{"compound": "TaWN2", "space_group": "Cm", "system": "-0.8% biaxial strain in the (001) plane", "method": "GGA-PBEsol", "calculated band gap [eV]": 0.00}
{"compound": "TaSiC2", "space_group": "P3m1", "system": "P3m1 ordering, 25% unlike pairs", "method": "RPBE", "calculated band gap [eV]": 0.00}
{"compound": "VMnZn6", "space_group": "P4/mmm", "method": "AM05", "remark": "doubtful", "calculated band gap [eV]": 0.00}
{"compound": "SnCdO2", "space_group": "P4mm", "system": "at a pressure of 3 GPa", "method": "r²SCAN", "calculated band gap [eV]": 0.00}
{"compound": "GaSn3", "space_group": "Fm-3m", "method": "DFT-LDA", "calculated band gap [eV]": 0.00}
{"compound": "MoP", "space_group": "P-6m2", "system": "at 2.5 GPa", "method": "rSCAN", "calculated band gap [eV]": 0.00, "measured": "MoP (P-6m2) at ambient pressure: band gap = 0 eV (a metal, no gap)"}
{"compound": "Sr2AlNbO6", "space_group": "P4/mmm", "method": "HSE", "calculated band gap [eV]": 1.76}
{"compound": "ordered Mg0.5Cd0.5Ag", "space_group": "Fm-3m", "method": "GGA-PBEsol", "calculated band gap [eV]": 0.00}
{"compound": "Mg2TiSiO6", "space_group": "R3", "system": "+1% [0001] uniaxial strain", "method": "DFT-LDA", "calculated band gap [eV]": 3.49}
{"compound": "GeS", "space_group": "R3m", "system": "-1.5% biaxial strain in the (0001) plane", "method": "RPBE", "remark": "doubtful: it relaxed to a cell whose proportions differ from the given one's by over 8%", "calculated band gap [eV]": 0.58, "measured": "unstrained GeS (Pnma): band gap = 1.6 eV"}
{"compound": "Rb2LiRhBr6", "space_group": "P-3m1", "system": "cell parameters taken from Rb2LiRhCl6", "method": "GGA-PBEsol", "calculated band gap [eV]": 1.12}
{"compound": "rutile SnO2", "system": "biaxial ε_∥ = -1.6%, (001) plane", "method": "r²SCAN", "calculated band gap [eV]": 1.94, "measured": "unstrained SnO2 (rutile, P42/mnm): band gap = 3.5 eV"}
{"compound": "CuBiOTe", "space_group": "P4/nmm", "system": "+2% biaxial strain parallel to (100), zero out-of-plane strain", "method": "r²SCAN", "calculated band gap [eV]": 0.00, "measured": "unstrained CuBiOTe (P4/nmm): band gap = 0.4 eV (optical measurement)"}
{"compound": "Cu2GaScO4", "space_group": "P-3m1", "method": "vdW-DF-cx", "calculated band gap [eV]": 1.01}
{"compound": "PbSiP2", "space_group": "R3m", "method": "HSE06@PBE", "calculated band gap [eV]": 0.68}
{"compound": "ordered Sc0.8Ga0.2N", "space_group": "I4/mmm", "system": "cell parameters taken from Sc4InN5", "method": "HSE06+D3(BJ)-ATM", "calculated band gap [eV]": 1.29}
{"compound": "ordered Ge0.5Si0.5O2", "space_group": "C2221", "method": "B3LYP", "calculated band gap [eV]": 6.37}
{"compound": "AlB5As6", "space_group": "P-6m2", "method": "PBE+D3(BJ)", "calculated band gap [eV]": 0.00}
{"compound": "Ge2BiSbTe5", "space_group": "P1", "method": "r²SCAN", "calculated band gap [eV]": 0.47}
{"compound": "ScCo4Si", "space_group": "P-6m2", "system": "+2.4% biaxial strain in the (0001) plane", "method": "GGA-PBEsol", "calculated band gap [eV]": 0.00}
{"compound": "ordered W0.25Mo0.75Se0.25Te1.75", "space_group": "P3m1", "system": "biaxial ε_∥ = +0.75%, (0001) plane", "method": "PBE0@PBE", "calculated band gap [eV]": 1.59}
{"compound": "NaAgSc2Te2Se2", "space_group": "P4/mmm", "system": "+1.8% shear strain between [110] and [001]", "method": "GGA-PBEsol", "calculated band gap [eV]": 0.00}
{"compound": "AgI", "space_group": "Fm-3m", "system": "+1.6% biaxial strain in the (001) plane", "method": "HSE06@PBE", "calculated band gap [eV]": 1.39, "measured": "unstrained AgI (P63mc): band gap = 2.8 eV"}
{"compound": "ordered Mg0.5Zn0.5Se", "space_group": "R3m", "method": "GGA-PBE", "calculated band gap [eV]": 1.54}
{"compound": "LaYO3", "space_group": "P-3m1", "system": "biaxial ε_∥ = -0.5%, (10-10) plane", "method": "GGA-PBEsol", "calculated band gap [eV]": 3.85}
{"compound": "Ba2GaFeO4F2", "space_group": "I4/mmm", "method": "GGA-PBE", "calculated band gap [eV]": 0.00}
{"compound": "LiPbAlBi2", "space_group": "Pmmm", "method": "TPSS", "calculated band gap [eV]": 0.00}
{"compound": "TaW2Nb", "space_group": "Pmmm", "method": "DFT-LDA", "calculated band gap [eV]": 0.00}
{"compound": "LiSrGaP2", "space_group": "I-4m2", "method": "GW (G0W0@PBE)", "calculated band gap [eV]": 1.23}
{"compound": "orthorhombic BiF3", "system": "biaxial ε_∥ = -3%, (001) plane", "method": "GGA-PBE", "calculated band gap [eV]": 4.57}
{"compound": "ordered Hf0.75Zr0.25S2", "space_group": "P-4m2", "method": "HSE06@PBE", "calculated band gap [eV]": 1.72}
{"compound": "K3NbO8", "space_group": "I-42m", "system": "biaxial ε_∥ = +2%, (110) plane", "method": "optB88-vdW", "calculated band gap [eV]": 2.77}